Computed values

According to r2SCAN, monoclinic Cd₃HgS₃Te (Cm, no. 8) has a volume of 27.7 Å³/atom. At the PET-OMAD-S (machine-learned potential) level, orthorhombic NbHfSi₄ (Amm2, no. 38) shows a volume of 15.2 Å³/atom. At the rigid-ion Morse (force field) level, rhombohedral nickel monoxide (R-3m, no. 166) (+3% isotropic strain within the (0001) plane) shows a volume of 9.6 Å³/atom. In the lab, unstrained NiO (Fm-3m) shows a volume of 9.12 Å³/atom (diffraction). According to PBE+U, orthorhombic Al₂GdEr₂ (Pnnm, no. 58) (remark: 4f levels left out) has a computed E_g sampled on the k-grid (possibly larger than the full-zone gap, set to 0 when less than 0.1 eV) of 0.00 eV. At the PET-MAD-S 1.6 (machine-learned potential) level, trigonal SbGa₅P₃As₃ (P3m1, no. 156) (4.5 GPa) shows a volume of 21.7 Å³/atom. At the MACE-MPA-0 (machine-learned potential) level, monoclinic Au₇LiO₄ (C2/m, no. 12) (remark: without LO-TO splitting) shows a highest optical phonon frequency at Γ of 675 cm-1. According to PBEsol, orthorhombic Ni₄Co₂FeMn (Pmm2, no. 25) (uniaxially strained by +1% along [001]) has a distance from Co to its farthest first-shell neighbor of 2.493 Å and an average transverse strain of -0.344 %. At the WC level, fcc cobalt (uniaxially strained by +1% along [111]) shows a magnetic moment of 1.67 Bohr magnetons per atom. Experimentally, unstrained Co (close-packed cubic, Fm-3m) has a saturation moment per atom of 1.7 μB. According to SCAN, InBNP (P3m1) has a heat of formation of -0.25 eV/atom. At the PET-OMat-S (machine-learned potential) level, Li3Cu5 (P3m1) (remark: without LO-TO splitting) shows a highest optical phonon frequency at Γ of 402 cm-1. At the HSE03 level, rhombohedral Al₃TiO₆ (R3, no. 146) shows a computed band gap of 0.00 eV. According to PBE, trigonal Sn₃SiGe₄ (P3m1, no. 156) (-1% isotropic strain within the (11-20) plane) has a volume of 27.6 Å³/atom. At the PBEsol level, Rb4WS4 (P-43m) shows a heat of formation of -0.78 eV/atom. At the r2SCAN level, LiSbS2 (Pmmm) (at 4 GPa) shows a D(E) averaged from about 0.2 eV below to about 0.2 eV above E_F of 0.296 states/eV per atom and a mean carrier speed at the Fermi energy of 5.517 10⁵ m/s. At the PBEsol level, orthorhombic tantalum(V) oxide (Cmmm, no. 65) (+2.4% isotropic strain within the (010) plane) shows a unit-cell parameter a of 3.938 Å, a b-axis lattice constant of 12.84 Å, a lattice parameter c of 3.958 Å, a ρ_calc of 7.335 g cm⁻³, a mean nearest-neighbour (NN) spacing of 1.957 Å and a smallest first-neighbour distance of oxygen of 1.901 Å. Measurements on unstrained Ta2O5 (orthorhombic) find a density of 8.27 g/cm³. According to r2SCAN, an isolated sheet of H₂CdO₂ has an E_vac − E_CBM of 1.78 eV. According to PBEsol, half-Heusler LuNiSb (F-43m) (+1.2% biaxial strain in the (111) plane) (remark: without LO-TO splitting) has a highest optical phonon frequency at Γ of 198 cm-1. At the r2SCAN level, rhombohedral CrTiCN (R3m, no. 160) (remark: not the ground state) shows a D(E) averaged from about 0.2 eV below to about 0.2 eV above E_F of 0.360 states/eV per atom, a mean carrier speed at the Fermi energy of 3.718 10⁵ m/s, a spin polarisation near the Fermi level of 51.72 % and a largest atomic spin magnetic moment of 2.209 μ_B. At the LDA level, orthorhombic MgGeF₄ (Pmn2₁, no. 31) shows a computed band gap of 4.00 eV. According to MACE-MPA-0 (machine-learned potential), Cu (Cmcm) has a relative total energy (I4/mmm phase taken as zero) of 107.0 meV/atom. At the HSE06@PBE level, SnGeSi2O8 (Immm) shows a computed band gap of 4.40 eV. According to PBEsol, Sn2SiGeTe8 (Pmmm) has a volume of 31.8 Å³/atom. According to PBE, a sheet of WSeTe (+6% uniaxial strain along a shortest lattice vector, other dimensions held) has a work function of 4.85 eV. According to PBE, orthorhombic Zn₂AgPt₂Gd (Imm2, no. 44) (-2.4% isotropic strain within the (001) plane) has a D(E) averaged from about 0.2 eV below to about 0.2 eV above E_F of 0.442 states/eV per atom, a spin polarisation near the Fermi level of -10.70 %, a largest atomic spin magnetic moment of 6.804 μ_B, a strain energy of 12.80 meV/atom and an average in-plane stress (tensile positive) of -4.968 GPa. According to PET-OMat-S (machine-learned potential), hexagonal Mg2Ni (P6222) (+2.4% biaxial strain in the (11-20) plane) has a volume of 17.5 Å³/atom. Experiment gives unstrained Mg2Ni (P6222) a volume of 17.17 Å³/atom (diffraction). At the PET-OMAD-S (machine-learned potential) level, trigonal HgCu₅ (P3m1, no. 156) shows a heat of formation of 0.18 eV/atom. According to PBE, tetragonal Hf₃PbBa₂O₉ (P4/mmm, no. 123) (5 GPa) has a computed minimum direct energy gap of 3.539 eV. At the PBE level, rhombohedral ZnK₄SbAs (R3m, no. 160) (remark: doubtful) shows an orientationally averaged effective hole mass (harmonic average) of 1.768 mₑ. According to rigid-ion Morse (force field), geikielite (magnesium metatitanate) (uniaxially strained by -3% along [11-20]) has a strain energy of 7.725 meV/atom and a uniaxial stress (tension positive) of -7.693 GPa. According to vdW-DF-cx, tetragonal stannic oxide (I4/m, no. 87) (uniaxially strained by +0.8% along [001]) has a volume of 15.8 Å³/atom. In the lab, unstrained SnO2 (P42/mnm) shows a volume of 11.91 Å³/atom (diffraction). According to PBEsol, cubic SnAu₃ (Pm-3m, no. 221) has an incompressibility of 128 GPa. According to PBE, orthorhombic Hf₂CaSnO₆ (Amm2, no. 38) has a computed band gap of 3.31 eV.